With PBE, we obtain for ordered Si0.625Ge0.375 (P-43m) ((111) plane strained biaxially by +2.4%, remaining dimensions unchanged) a mean distance to the nearest neighbour of 2.423 Å, a shortest distance from Ge to its first shell of neighbours of 2.437 Å and a longest distance from Ge to its first shell of neighbours of 2.466 Å. Calculations on GeSi2N4 (Cc) (-0.5% (010) biaxial strain) with GFN1-xTB (tight binding) yield a theoretical smallest direct gap of 3.738 eV. With MACE-MPA-0 (machine-learned potential), we obtain for KLaHfO4 (potassium lanthanum hafnium oxide) (P4/nmm) an elastic constant C44 of 29.91 GPa, a Poisson's ratio (Hill average) of 0.284, a longitudinal speed of sound in a polycrystal of 4.585 km/s, a transverse speed of sound in a polycrystal of 2.517 km/s and an elastic Debye temperature of 330.4 K. With SCC-DFTB (tight binding), we obtain for open-framework Si (Si24) (Cmcm) (-1.5% (001) biaxial strain) a lowest optical phonon at the zone centre (negative if imaginary) of 61.64 cm⁻¹. With PBE+U, we obtain for DyAgCrO4 (P4/nmm) (remark: 4f levels left out) a theoretical gap between filled and empty bands at the mesh's k-points, which can be wider than the band gap (0 if under 0.1 eV) of 0.00 eV. With LDA, we obtain for SbNbP2Cl2 (P-6m2) a volume of 19.4 Å³/atom. With PBEsol, we obtain for ScPO4 (I-4) (on the lattice of AlPO4) (remark: without LO-TO splitting) a highest zone-center phonon frequency of 1005 cm-1. Calculations on FeOCl (P2/c) (-1% strain applied along the [100] axis) with LDA+U (remark: doubtful: it includes the strain energy of another functional's geometry) yield an energy relative to the unstrained cell of -5.128 meV/atom. Experimentally, Rb2S (Fm-3m) at ambient pressure has a volume of 37.31 Å³/atom (diffraction). Calculations on antifluorite Rb2S (Fm-3m) (at 3 GPa) with PBE yield a volume of 34.9 Å³/atom. Calculations on LaYCuS4 (lanthanum yttrium copper sulfide) (I4mm) (under 15 GPa) with PBEsol yield a lattice constant a of 4.034 Å, a lattice constant c of 14.89 Å, a density of 5.750 g/cm³ and a mean distance to the nearest neighbour of 2.403 Å. Measurements on TiO2 (anatase, I41/amd) find an electron mass of 1 m_e (single crystal). With PBEsol, we obtain for TiO2 (titanium oxide) (P42/nmc) a mean electron effective mass of 0.69 m_e. Calculations on SnGeSi2O8 (Cmm2) (+1.6% (100) biaxial strain) with r2SCAN yield a hole mass (harmonic mean over directions) of 1.451 m_e. With PBEsol, we obtain for a two-dimensional (2D) nanosheet of ordered Sn0.5Ge0.5Se (uniaxial strain of +3.2% in the sheet plane, transverse to the shortest primitive vector) (remark: doubtful) an electron affinity of 3.51 eV. In the lab, unstrained Se (P3221) shows a smallest direct gap of 1.95 eV (at an unstated temperature). With LDA, we obtain for t-Se ((0001) plane strained biaxially by -3.6%, remaining dimensions unchanged) (remark: doubtful: the gap is so narrow that the bands may be crossed or inverted) a theoretical smallest direct gap of 0.043 eV. With PBEsol, we obtain for the Co-Ag compound Co3Ag (P-6m2) (in the Co3Pd lattice) a Drude plasma energy (along c) of 4.934 eV, a resistivity times mean free path, ρλ (mean over directions) of 7.924 10⁻¹⁶ Ω m², a resistivity times mean free path, ρλ (in the basal plane) of 7.004 10⁻¹⁶ Ω m² and a resistivity times mean free path, ρλ (along c) of 10.75 10⁻¹⁶ Ω m². Calculations on MnTe (manganese telluride) (P63/mmc) (+1% (0001) biaxial strain) with PBEsol (remark: doubtful) yield a density of states within about 0.2 eV of the Fermi level of 0.408 states/eV per atom.